First-principles data

According to r2SCAN, La<sub>3</sub>TiIn<sub>12</sub> (P4/mmm) (remark: metallic, and in good metals electrons carry most of the heat) has a bulk/shear modulus ratio of 2.00, a v<sub>l</sub> of 3.52 km s⁻¹, a sound velocity v<sub>T</sub> (shear mode) of 1.93 km s⁻¹, an average sound velocity of 2.15 km s⁻¹, a Θ<sub>D</sub> of 217 K and a minimum lattice thermal conductivity of 0.47 W m⁻¹ K⁻¹.
According to r2SCAN, RbCuZnS2 (Cmme) has an electron effective mass m<sub>n</sub>* (density of states) of 0.44 m₀, an electron effective density of states (Nc) at 300 K of 7.4e+18 per cm³, an energy of the next conduction band above the lowest one of 0.24 eV, a hole mass of 1.5 m₀, a hole DOS mass m<sub>dh</sub> of 3.5 m₀ and a N<sub>V</sub> (300 K) of 1.6e+20 per cm³.
According to r2SCAN+rVV10 shifted to the HSE06 gap, RbGeBr<sub>3</sub> (rubidium germanium tribromide) (Pna2<sub>1</sub>) has a real part of the refractive index for E ∥ a at 589 nm of 2.21, an index of refraction along b at a wavelength of 589 nm of 2.19 and a refractive index for 589 nm light polarised parallel to the c-axis of 2.27.
According to r2SCAN+rVV10, Tl<sub>2</sub>OsCl<sub>6</sub> (thallium(I) hexachloroosmate(IV)) (I4/mmm) has a calculated energy band gap of 0.29 eV.
According to r2SCAN+rVV10, SrPdBi2 (P4/nmm) has a ratio of absorption cross-section to particle volume for a small sphere suspended in water at wavelengths of 400 to 700 nm of 32 μm²/μm³ and a ratio of absorption cross-section to particle volume for a small sphere suspended in water at wavelengths of 700 to 1350 nm of 5.4 μm²/μm³.
According to r2SCAN, Sc2Te (Immm) has a bulk modulus B of 68 GPa.
At the r2SCAN level, BaPd<sub>4</sub>Si<sub>12</sub> (Im-3) shows a CIELAB lightness of 79, an a* value of 0.00, a CIELAB yellow-blue coordinate b* of 0.00 and a CIELAB chroma C* of 0.00.
According to r2SCAN+rVV10, Au(O<sub>2</sub>)F (C222<sub>1</sub>) has a hole DOS mass m<sub>dh</sub> of 2.1 m₀, a N<sub>V</sub> (300 K) of 7.6e+19 per cm³ and a splitting of the top two valence bands of 0.39 eV.
According to r2SCAN, ZrPdAgZn (F-43m) has a real part of the dielectric constant at a wavelength of 633 nm of 2.8 and an absorptive part ε<sub>2</sub> of the complex permittivity for 633 nm light of 11.
According to r2SCAN, Sc<sub>6</sub>PdCu<sub>5</sub> (Cmmm) has a plasma frequency of 4.39 eV, a Fermi-surface rms average of v<sub>F</sub> of 4.53 ×10⁵ m/s, a resistivity–mean free path product (ρλ) of 12.3 ×10⁻¹⁶ Ω m², a minimum plasma energy ħω_p of 4.08 eV, a largest intraband plasma frequency of 4.81 eV and a product of bulk resistivity and mean free path (ρ<sub>0λ</sub>) along the optimal axis of 10.7 ×10⁻¹⁶ Ω m².
At the r2SCAN level, Y<sub>2</sub>HfIr<sub>4</sub>Si<sub>3</sub> (P-4m2) shows an Y-4d N(E<sub>F</sub>) per eV per Y atom of 0.44, a Hf-5d N(E<sub>F</sub>) per eV per Hf atom of 0.50, an Ir-5d N(E<sub>F</sub>) per eV per Ir atom of 0.24 and a Si-3p N(E<sub>F</sub>) per eV per Si atom of 0.26.
According to r2SCAN, Y<sub>2</sub>NbRh<sub>5</sub>Zn<sub>2</sub> (P4/mbm) has a minimum Rh–Zn interatomic distance of 2.46 Å, a minimum Nb–Rh interatomic distance of 2.69 Å and a minimum Y–Zn interatomic distance of 2.81 Å.
Experiment gives C7H14O2Cl2 (P1) a volume of 9.83 Å³/atom (173 K, diffraction). According to r2SCAN+rVV10, C<sub>7</sub>H<sub>14</sub>O<sub>2</sub>Cl<sub>2</sub> (P1) has a mean atomic volume of 9.3 Å³/atom.
According to r2SCAN, Sr2InSn2 (C2/m) has a mean atomic volume of 32.4 Å³/atom.
At the r2SCAN level, Y<sub>3</sub>SbO<sub>3</sub> (C2/m) shows a 4d-projected electron count per Y site in the occupied bands of 1.4, a barycentre of the filled part of the Y 4d band referenced to the valence band edge E<sub>v</sub> of -5.03 eV, a 5s-projected electron count per Sb site in the occupied bands of 1.5, a barycentre of the filled part of the Sb 5s band referenced to the valence band edge E<sub>v</sub> of -9.49 eV, a 5p-projected electron count per Sb site in the occupied bands of 4.0 and a barycentre of the filled part of the Sb 5p band referenced to the valence band edge E<sub>v</sub> of -2.45 eV.
At the r2SCAN+U level, K<sub>2</sub>Ni(H<sub>2</sub>P<sub>2</sub>O<sub>7</sub>)<sub>2</sub>·2H<sub>2</sub>O (P-1) shows a N<sub>V</sub> (300 K) of 6.7e+20 per cm³, an E(VB) − E(VB−1) in the spin channel of the valence-band maximum of 0.06 eV and an absolute energy difference between the majority- and minority-spin VBMs of 0.02 eV.